DFT results

PBE run on Ge1 Si2 in P3m1, no. 156 (remark: doubtful: it includes the strain energy of another functional's geometry) finished: ΔE_f = 0.02 eV/atom
LDA run on As1 In2 N1 in R3m, no. 160 (remark: doubtful: it includes the strain energy of another functional's geometry) finished: ΔE_f = 0.03 eV/atom
r2SCAN run on pyrite PtP2 finished: ΔE_f = -0.80 eV/atom
PBE run on TiTaSi4 in F222 finished: ΔE_f = -0.52 eV/atom
PBE run on In4AlGaP3As3 in Cm finished: ΔE_f = -0.29 eV/atom
r2SCAN run on cesium platinum sulfide (Cs2Pt3S4) in Fmmm, no. 69 (remark: doubtful: it includes the strain energy of another functional's geometry) finished: ΔE_f = -0.91 eV/atom
PBEsol run on ScAlN2 in Pmm2 finished: ΔE_f = -1.63 eV/atom
r2SCAN run on indium gallium aluminum nitride (InGa3Al2N6) in Cm, no. 8 (remark: doubtful: it includes the strain energy of another functional's geometry) finished: ΔE_f = -0.84 eV/atom
MS2 run on cesium zinc bromide (CsZnBr3) in P6_3/mmc, no. 194 (remark: doubtful: it includes the strain energy of another functional's geometry) finished: ΔE_f = -1.37 eV/atom
PBE+D3(BJ) run on Cd1 F1 Sb1 Sr1 in P4/nmm, no. 129 (remark: doubtful: it includes the strain energy of another functional's geometry) finished: ΔE_f = -1.79 eV/atom
PBE run on Fe3Co2Ni in P4/mmm finished: ΔE_f = -0.02 eV/atom
PBEsol run on sodium copper palladium fluoride (Na4CuPdF8) in P-1, no. 2 finished: ΔE_f = -2.14 eV/atom
PBE run on cobalt palladium platinum silicide (Co6PdPtSi8) in R3, no. 146 finished: ΔE_f = -0.47 eV/atom
r2SCAN run on yttrium lutetium chloride (YLuCl6) in C2, no. 5 (remark: doubtful: it includes the strain energy of another functional's geometry) finished: ΔE_f = -2.60 eV/atom
PBEsol run on AlGaSb2 in Cm finished: ΔE_f = -0.10 eV/atom
MACE-MPA-0 (machine-learned potential) run on Mg2 O1 S1 in I-42d, no. 122 finished: ΔE_f = -1.92 eV/atom
LDA run on ordered Sn0.5Ge2.5N4 in Pm, no. 6 (remark: doubtful: it includes the strain energy of another functional's geometry) finished: ΔE_f = -0.28 eV/atom
r2SCAN run on magnesium cadmium mercury oxide (MgCd2Hg3O6) in Cm, no. 8 (remark: doubtful: it includes the strain energy of another functional's geometry) finished: ΔE_f = -0.98 eV/atom
PBE run on aluminum gallium nitride (AlGa2N3) in Imm2, no. 44 (remark: doubtful: it includes the strain energy of another functional's geometry) finished: ΔE_f = -0.68 eV/atom
PBE run on GeSiC in C2/m finished: ΔE_f = 0.38 eV/atom
PBE run on ZrPtS4 in Imma finished: ΔE_f = -0.86 eV/atom
PBE+D3(BJ) run on VSn2S3Se3 in Cm finished: ΔE_f = -0.50 eV/atom
AM05 run on potassium silver phosphide (K2AgP) in Cmcm, no. 63 (remark: doubtful: it includes the strain energy of another functional's geometry) finished: ΔE_f = -0.31 eV/atom
PBEsol run on LiBiBa6N2 in P-6m2 finished: ΔE_f = -0.56 eV/atom
PBE run on ordered FeSe0.5Te0.5 in P-6m2, no. 187 finished: ΔE_f = 0.04 eV/atom
r2SCAN run on ordered Y3Sc0.5Ga0.5N4 in C2/m, no. 12 finished: ΔE_f = -1.70 eV/atom
PET-MAD-S 1.6 (machine-learned potential) run on ordered MgS0.5Se0.25Te0.25 in P3m1, no. 156 finished: ΔE_f = -1.44 eV/atom
LDA run on gold indium tin antimonide (Au2In2SnSb) in Amm2, no. 38 (remark: doubtful: it includes the strain energy of another functional's geometry) finished: ΔE_f = -0.16 eV/atom
PBEsol run on Bi2 Ge2 Te5 in Cm, no. 8 finished: ΔE_f = -0.10 eV/atom; vs lab value: Bi2 Ge2 Te5 (P-3m1): formation enthalpy -210 kJ/mol (powder, 298 K, EMF of concentration cells)
revTPSS run on ordered In0.75Ga0.25Se0.75Te0.125S0.125, 2D sheet (remark: doubtful: it includes the strain energy of another functional's geometry) finished: ΔE_f = -0.47 eV/atom
SevenNet-0 (machine-learned potential) run on In1 N1 P3 Y3 in P4/mmm, no. 123 finished: ΔE_f = -1.04 eV/atom
r2SCAN+rVV10 run on Ge1 Sb2 Se4 in R3m, no. 160, 2D sheet, 1-layer-thick film (remark: doubtful: it includes the strain energy of another functional's geometry) finished: ΔE_f = -0.19 eV/atom